Within r²SCAN, NiSc2Sb (Amm2, No. 38) is found to have a V/N of 20 Å³ per atom.
Cd2Si2P3As (C2) was studied in mBJ, where its calculated smallest valence-to-conduction band gap at the same k-point equals 1.981 eV.
Within DD-r2SCANH, Au2Tl2I3Br5 (P1) (+3% biaxial strain in the (001) plane) is found to have a calculated smallest valence-to-conduction band gap at the same k-point of 1.674 eV.
Pt3Al (Pm-3m) (-0.8% biaxial strain in the (110) plane) was studied in HSE, where its frequency of the lowest Γ-point optical mode (negative values denote imaginary frequencies) equals 103.0 cm^-1.
AlCu (Pm-3m, No. 221) was studied in PET-OMat-S (machine-learned potential), where its highest Γ-point phonon frequency of the simulation cell equals 312.8 cm^-1.
Cu2YGe2 (I4/mmm, No. 139) was studied in AM05, where its V/N equals 16 Å³ per atom.
Al2CuPt (Cm, No. 8) was studied in SevenNet-0 (machine-learned potential), where its arithmetic mean of the Voigt and Reuss shear moduli equals 27.72 GPa, its Hill Young's modulus EH equals 77.89 GPa, its Poisson's ratio (Hill) equals 0.405, its longitudinal acoustic velocity (polycrystalline average) equals 4.375 km/s, its transverse wave speed cT in a polycrystalline solid equals 1.749 km/s and its elastic-constant Debye temperature TD equals 242.9 K.
Within HSE12s, Sr4GeS5 (I4, No. 79) (under 1 GPa pressure) is found to have a frequency of the lowest Γ-point optical mode (negative values denote imaginary frequencies) of -36.91 cm^-1.
Within r²SCAN, Rb2ZrCl2Br4 (C2/m) is found to have an average electronic part of the relative permittivity of 3.153 and a zero-frequency electronic refractive index (directional average) of 1.776.
tricalcium tungstate (P21/c, No. 14) ([100]–[010] shear strain: +1.5%) was studied in r²SCAN (remark: without LO-TO splitting), where its ω_max(Γ) equals 814 cm^-1. Experimentally, unstrained Ca3WO6 (P21/c) has a highest zone-centre phonon of 811 cm⁻¹ (powder, Raman).
Cu2Ti (Cmcm, No. 63) was studied in DFT-LDA, where its density of electronic states g(E) within roughly 0.2 eV on either side of the Fermi level equals 0.549 states/eV per atom.
Cs2Sr2PBi (P4mm, No. 99) (under biaxial strain of +3% in the (100) plane, other dimensions fixed) was studied in mBEEF, where its E_strained − E_unstrained equals 8.948 meV per atom and its avg. in-plane stress (+ = tension) equals 1.060 GPa.
Within PET-OMat-S (machine-learned potential), Ag2YLa (P4/mmm, No. 123) is found to have a C44 of 21.95 GPa, a Poisson's ratio (Hill) of 0.338, a longitudinal acoustic velocity (polycrystalline average) of 3.442 km/s, a transverse wave speed cT in a polycrystalline solid of 1.701 km/s and an elastic-constant Debye temperature TD of 191.6 K.
L21 AlRh2Mn was studied in OFR2, where its E_form equals -0.7 eV atom⁻¹.
Within PBEsol0+SOC, NbSc2LiO6 (R3, No. 146) (+4.5% isotropic strain within the (0001) plane) is found to have a calculated E_gap of 5.9 eV.
NiCdSrK2S4 (Cm, No. 8) was studied in GGA-PBEsol, where its net magnetization equals 0.2 μB/atom.
Within MACE-MPA-0 (machine-learned potential), Rh2Sb (Fm-3m) is found to have a V/N of 18 Å³ per atom. Experimentally, Rh2Sb (Pnma) has a volume of 15.89 Å³/atom (diffraction).
Within r²SCAN, SnB2TiO6 (R-3, No. 148) (-1.6% isotropic strain within the (11-20) plane) is found to have a V/N of 11 Å³ per atom.
GaS2 (P1) was studied in GGA-PBEsol, where its V/N equals 22 Å³ per atom.
GaInS2 (R3m) was studied in r²SCAN, where its E_form equals -0.6 eV atom⁻¹.
wurtzite ZnS (P63mc) was studied in GGA-PBEsol, where its frequency of the lowest Γ-point optical mode (negative values denote imaginary frequencies) equals 68.76 cm^-1.
Within mBEEF, CuZrMg2 (P4/mmm, No. 123) is found to have a density of electronic states g(E) within roughly 0.2 eV on either side of the Fermi level of 0.737 states/eV per atom and an average electron speed at the Fermi level of 4.813 10⁵ m/s.
MgSiPAs (I212121) was studied in r2SCANh, where its calculated smallest valence-to-conduction band gap at the same k-point equals 2.015 eV.
Within r²SCAN, LiFe2Si (Fm-3m) is found to have a net magnetization of 1.4 μB/atom.
Within optPBE-vdW, BiRb2SbO4 (C2, No. 5) (uniaxial [100] strain of -3%) is found to have a V/N of 21 Å³ per atom.
Pt3Ir6ZrHf2 (C2/m, No. 12) (-0.75% isotropic strain within the (001) plane) was studied in MS-B86bl, where its density of electronic states g(E) within roughly 0.4 eV on either side of the Fermi level equals 0.461 states/eV per atom, its E_strained − E_unstrained equals 3.675 meV per atom and its avg. in-plane stress (+ = tension) equals -5.146 GPa.
Within r²SCAN, WNbC2 (Amm2) (on the lattice of WMoC2) is found to have a density of electronic states g(E) within roughly 0.2 eV on either side of the Fermi level of 0.554 states/eV per atom.
Within GGA-PBEsol, Ca2H2BrI (P4mm, No. 99) is found to have a C13 of 12.16 GPa, a C33 of 13.43 GPa, a C44 of 12.26 GPa, a Poisson's ratio (Hill) of 0.194, a longitudinal acoustic velocity (polycrystalline average) of 3.286 km/s and a transverse wave speed cT in a polycrystalline solid of 2.024 km/s.
AuC2N3 (Cmcm, No. 63) (+2.4% isotropic strain within the (001) plane) was studied in rev-vdW-DF2, where its calculated smallest valence-to-conduction band gap at the same k-point equals 2.709 eV.
Within r²SCAN, CsRb2KH4 (P4/mmm) (-4.5% biaxial strain in the (001) plane) (remark: without LO-TO splitting) is found to have an ω_max(Γ) of 762 cm^-1.
Within rVV10, ReLiCl6 (C2/m, No. 12) is found to have a mean Re-site bond distance (CN = 6) of 2.347 angstrom.
Bi4As2Se3 (P-3m1) (-2% uniaxial strain along [1-100]) was studied in rVV10, where its frequency of the lowest Γ-point optical mode (negative values denote imaginary frequencies) equals -27.09 cm^-1.